DFT results

compound & space group & system & theory & remark & result & measured \\
\hline
Ac$_2$BaO$_4$ & #122 & - & DFT (r2SCAN) & - & mean atomic volume 18 A^3/atom & - \\
Al$_3$C$_5$Zr$_3$ & #194 & - & DFT (r2SCAN) & - & shear modulus μ 166 GPa; E 391 GPa & shear modulus = 157 GPa (ceramic), Young's modulus = 374 GPa (ceramic) \\
GaInTe$_6$W$_6$ & #174 & - & DFT (r2SCAN) & - & enthalpy of formation -0.1 eV/atom & - \\
corundum-type indium oxide & #167 & - & hybrid DFT (HSE06) & - & calculated smallest direct band-gap energy E$_g$,dir 2.74 eV & In2O3 (cubic, Ia-3): band gap = 2.8 eV (direct) \\
Y2RuAl & Fm-3m & (310) surface & DFT (r2SCAN) & - & surface energy 1.3 J/m^2 & - \\
Cu2MoO4 & P4/nbm & - & DFT (r2SCAN) & - & net spin moment 0.0 μB per atom & - \\
AsCaGaO$_4$Sr$_2$Zn & #129 & gap: HSE06, wavelength: 589, thickness: 500 & r2SCAN with independent particles and HSE06's gap & - & linear absorption coefficient at a wavelength of 589 nm 0.60 per μm; maximum theoretical power conversion efficiency (PCE) of a solar absorber layer 500 nm thick 18.3 %; ion-clamped dielectric constant within the independent-particle approximation (IPA) 5.56 & - \\
Al$_6$As$_4$Se$_4$Zn & #119 & - & r2SCAN+rVV10 & - & mean atomic volume 23 A^3/atom & - \\
O$_8$Sn$_2$Ti$_3$ & #55 & - & DFT (r2SCAN) & - & net spin moment 0.0 μB per atom & - \\
CuMg$_2$Ni$_3$ & #166 & - & DFT (r2SCAN) & - & enthalpy of formation -0.1 eV/atom & - \\
Mn$_3$Pd$_2$ & #12 & - & r2SCAN+rVV10 & - & net spin moment 0.0 μB per atom & - \\
CaTi2Nb4N10 & P21/m & - & DFT (r2SCAN) & - & net spin moment 0.0 μB per atom & - \\
NaS$_{24}$Sc$_{12}$Zr$_9$ & #189 & - & r2SCAN+rVV10 & - & density 4.09 g/cm^3; E$_{hull}$ (compound itself excluded from the hull) 107 meV atom⁻¹; cohesive energy 5.88 eV/atom; DOS(E$_F$) 0.44 per eV per atom & - \\
wurtzite-derived MoN$_4$Zn$_3$ (010) & - & slab: large & the study of adsorption in HSE06+D4 (starting from r2SCAN's structures) & - & HSE06+D4 adsorption energy of hydrogen 0.05 eV & - \\
dibarium nitride & #227 & - & r2SCAN+rVV10 & - & density 4.80 g/cm^3; E$_{hull}$ (compound itself excluded from the hull) 46 meV atom⁻¹; cohesive energy 3.67 eV/atom; DOS(E$_F$) 0.08 per eV per atom & - \\
2H-niobium disulfide & - & - & r2SCAN+rVV10 & - & mean atomic volume 20 A^3/atom & - \\
B$_2$C$_2$Lu & #55 & - & DFT (r2SCAN) & - & mean atomic volume 10 A^3/atom & B2C2Lu (P4/mbm): volume = 9.76 Å³/atom (diffraction) \\
ScSi$_3$Y$_4$ & #140 & - & DFT (r2SCAN) & - & enthalpy of formation -0.8 eV/atom & - \\
trisodium phosphate & #198 & - & DFT (r2SCAN) & - & density 2.73 g/cm^3; E$_{hull}$ (compound itself excluded from the hull) 54 meV atom⁻¹; cohesive energy 4.56 eV/atom & Na3PO4 (P-421c): cohesive energy = 3550.7 kJ/mol, or 4.6 eV per atom (enthalpy of atomisation at 298 K) \\
C$_{51}$S & #146 & - & hybrid DFT (HSE06) & - & net spin moment 0.0 μB per atom & - \\
Rb$_4$Sb$_3$Sc$_3$Se$_8$ & #164 & - & r2SCAN+rVV10 & - & density 4.81 g/cm^3; E$_{hull}$ (compound itself excluded from the hull) 54 meV atom⁻¹; cohesive energy 3.91 eV/atom & - \\
O$_{13}$Rb$_4$W$_4$ & #63 & - & DFT (r2SCAN) & - & mean atomic volume 13 A^3/atom & - \\
praseodymium disilicide & #141 & - & DFT (r2SCAN) & - & compression modulus 84 GPa & - \\
Mo$_{17}$S$_{36}$Si & #187 & - & HSE06+D3 & the magnetic order is undecided & highest magnetic moment on any atom 0.29 Bohr magnetons; magnetization 0.00 T & - \\